Simulation summary

* wurtzite BP in P6$_3$mc, +1.5% uniaxial strain parallel to [11$\bar{2}$0]: HSE06 hybrid DFT theoretical band gap 1.6 eV; vs lab value: unstrained BP (phase not stated): band gap 2.1 eV (indirect, approximate)
* 4H-SiC in P63mc, +1.6% uniaxial strain along [1-100]: HSE06 hybrid DFT theoretical band gap 3.1 eV; vs lab value: unstrained SiC (4H polytype, P63mc): band gap 3.26 eV
* GaAl2N3 in P3m1, +1% biaxial strain in the (11-20) plane: HSE06@PBE theoretical band gap 4.1 eV; vs lab value: GaAl2N3 (alloy, P63mc): band gap 4.87 eV (film, optical transmittance and reflectance)
* Nb2 O5 in P2/m: TPSS theoretical band gap 1.8 eV; vs lab value: band gap 3.1 eV (monoclinic, powder, diffuse reflectance spectroscopy)